Formula & Symmetry & System & Method & Remark & Static ε$_r$ & lab value \\
\hline
SrCaO$_2$ & I4$_1$/amd, tetragonal & - & GGA-PBEsol & - & 23.7 & - \\
GaAl$_2$BN$_4$ & I$\bar{4}$, tetragonal & - & GGA-PBEsol & - & 9.6 & - \\
KRbLaYTeS$_3$ & Pm, monoclinic & - & GGA-PBEsol & - & 13.4 & - \\
monoclinic BaPbO3 & C2/m & on the lattice of SrPbO3 & GGA-PBEsol & doubtful & 13.1 & - \\
Sr$_2$Ag$_2$AsPO$_8$ & Amm2, orthorhombic & uniaxial strain ε = +1% along [010] & GGA-PBEsol & - & 10.3 & - \\
Ca$_2$ThS$_4$ & Cmmm, orthorhombic & uniaxial strain ∥ [001]: -4.5%, transverse dimensions constant & r²SCAN & - & 10.7 & - \\
Li$_2$TlGaTe$_4$ & I$\bar{4}$, tetragonal & uniaxial strain ∥ [001]: +2%, transverse dimensions constant & r²SCAN & - & 11.8 & - \\
SrGaTlS4 & P4/nbm & - & r²SCAN & - & 14.3 & - \\
Sr2K3TlO4 & Cm & - & r2SCAN+D3(BJ) & - & 11.3 & - \\
TiO$_2$(B) & C2/m, monoclinic & uniaxial strain ε = +1% along [001] & r²SCAN & - & 29.4 & unstrained TiO2 (phase not stated): static permittivity 100 (typical value) \\
LiNbO3-type ZnTiO3 & R3c & -3% uniaxial strain along [0001] & GGA-PBEsol & - & 41.3 & unstrained ZnTiO3 (R-3): static permittivity 21 (ceramic, microwave frequency) \\
CsClF6 & R-3 & -0.8% biaxial strain in the (0001) plane & r²SCAN & - & 8.5 & - \\
GaAl$_2$P$_2$Sb & I$\bar{4}$m2, tetragonal & - & GGA-PBEsol & doubtful & 12.9 & - \\
Ge & P43212 & -1.5% biaxial strain in the (001) plane & GGA-PBEsol & doubtful & 36.6 & unstrained Ge (Fd-3m): static permittivity 16 (roughly, at room temperature) \\
BaO$_2$ & Immm, orthorhombic & - & DFT-LDA & - & 11.7 & BaO2 (C11, I4/mmm): static permittivity 10.7 (at 2 MHz) \\
Cu$_2$ZnSiS$_4$ & Pc, monoclinic & uniaxial strain ε = -2% along [100] & GGA-PBEsol & - & 9.6 & - \\